Calculated properties

Crystal  Symmetry  Case  Functional  Remark  Result  observed
ZnCoNiO₄  Imma, No. 74  -  PET-OMat-S (machine-learned potential)  without LO-TO splitting  top zone-centre optical mode 637 cm⁻¹  -
aktashite (Cu₆Hg₃As₄S₁₂)  -  +1.5% uniaxial deformation along [0001]  revPBE+D3(BJ)  -  uniaxial tensile stress (negative in compression) 1.020 GPa  -
RbFe₂TaO₆  Imm2, No. 44  -  PBE+U  -  volume 15.0 Å^3/atom  -
La₂NiAlO₆  P4/mmm, No. 123  -  PBEsol  doubtful  magnetization M 0.04 μB per atom  -
ordered InP₀.₅As₀.₅  P-4m2, No. 115  +1.5% uniaxial deformation along [001]  PBEsol  -  wavenumber of the lowest-lying optical phonon at the Brillouin zone centre (negative if imaginary) 58.68 cm⁻¹  -
ordered W₀.₅Mo₀.₅Te₂  P-6m2, No. 187  -  r²SCAN+rVV10  -  bulk modulus 40 GPa  -
MnFeCoPd  Amm2  -  PBE  -  magnetization M 2.17 μB per atom  -
ordered Sn₀.₃Si₀.₂Ge₀.₅  R3m, No. 160  +0.8% uniaxial deformation along [0001]  GFN1-xTB (tight binding)  -  volume 26.1 Å^3/atom  -
ordered In₀.₅Ga₀.₅Sb  P3m1, No. 156  -2.4% uniaxial deformation along [11-20]  LDA  -  volume 30.4 Å^3/atom  -
MoReS2Te2  Imm2  -1.2% biaxial strain in the (001) plane  r2SCAN  -  DOS near EF (about ±0.4 eV) 0.380 states/eV per atom; E_strained − E_unstrained 2.181 meV atom⁻¹; mean in-plane stress σ∥ (positive = tensile) -1.278 GPa  -
ordered Si₀.₅Ge₂.₅N₄  Pm, No. 6  strained +2.25% in shear between [010] and [001]  PBEsol  -  E_strained − E_unstrained 1.343 meV atom⁻¹; τ 1.588 GPa  -
NbMnCoAl  F-43m, No. 216  -0.5% (001) biaxial strain  PW91  -  E_strained − E_unstrained 0.854 meV atom⁻¹; mean in-plane stress σ∥ (positive = tensile) -1.965 GPa  -
ordered SnS₀.₅Se₁.₅  C2/m, No. 12  -  PBEsol+D3  doubtful  orientationally averaged effective hole mass (harmonic average) 0.705 m_0  -
Ba₃ZrTi₂O₉  Amm2, No. 38  -1% (001) biaxial strain  PBEsol  -  calculated band-gap energy 2.15 eV  -
ZrSi₃O₈  P3, No. 143  -  HSE06@PBE  -  calculated Eg (direct) 6.833 eV  -
InGaO₃  Cm, No. 8  +3% uniaxial deformation along [010]  GLLB-SC  -  orientationally averaged effective hole mass (harmonic average) 1.824 m_0  -
In7Sn  P-6m2  -  PBEsol  -  density 7.492 g/cc; average Sn-site bond length (12 nearest neighbors) 3.309 Å  -
RbAgO  I4/mmm, No. 139  -  PBEsol  -  volume 23.8 Å^3/atom  volume 23.74 Å³/atom (diffraction)
BaAuTeF  P4/nmm, No. 129  -  LDA  -  wavenumber of the lowest-lying optical phonon at the Brillouin zone centre (negative if imaginary) -39.72 cm⁻¹  -
VMgAs  C2  on the lattice of VInAs  PBEsol  -  DOS near EF (about ±0.2 eV) 0.856 states/eV per atom  -
LiHS  Ama2, No. 40  strained +6.75% in shear between [001] and [010]  r2SCAN  -  wavenumber of the lowest-lying optical phonon at the Brillouin zone centre (negative if imaginary) 79.28 cm⁻¹; average ε∞ 2.987; long-wavelength index of refraction (isotropic average) 1.728  -
MgSiAs2  R-3m  -  PBEsol  -  lattice parameter along the a axis 3.626 Å; unit-cell edge length c 19.67 Å; density 4.498 g/cc; mean NN distance 2.598 Å; minimum first-shell coordination distance d_min of Mg 2.798 Å; distance from Mg to its farthest first-shell neighbor 2.798 Å  -
CoTa₂  Fm-3m, No. 225  -  SevenNet-0 (machine-learned potential)  -  formation energy per atom 0.10 eV/atom  -
KCa4AsO3  P-6m2  -  PBE0@PBE  -  calculated Eg (direct) 3.003 eV  -
hexagonal ReB₂  -  +1% uniaxial deformation along [1-100]  r2SCAN  -  volume 9.2 Å^3/atom  unstrained ReB2 (P63/mmc): volume 9.08 Å³/atom (diffraction)
CrZrCN  R3m  -0.5% biaxial strain in the (0001) plane  r²SCAN+rVV10  not the ground state; doubtful  E_strained − E_unstrained 1.030 meV atom⁻¹; mean in-plane stress σ∥ (positive = tensile) -2.826 GPa  -
Sn3V2O8  -  sheet, +2.4% biaxial strain in its plane  HSEsol  -  CBM depth below vacuum 3.20 eV  -
In4Al2P5Sb  Pm  -1.5% uniaxial strain along [001]  PBEsol  -  lattice parameter along the a axis 7.198 Å; lattice constant b 4.138 Å; unit-cell edge length c 9.953 Å; density 4.424 g/cc; mean NN distance 2.458 Å; minimum first-shell coordination distance d_min of Sb 2.613 Å  -
CuPt-type In₀.₅Ga₀.₅P  -  P = 1.5 GPa  GFN1-xTB (tight binding)  -  volume 23.6 Å^3/atom  -
HfSn₃O₈  P2/m, No. 10  -  PBE  -  volume 12.6 Å^3/atom  -
Cs2SnPbCl6  P4/mmm  -1% biaxial strain in the (001) plane  PBE  -  electron effective mass m* 0.22 m_0  -
GeHfO₄  Cmmm, No. 65  -  PBE  -  formation energy per atom -2.52 eV/atom  -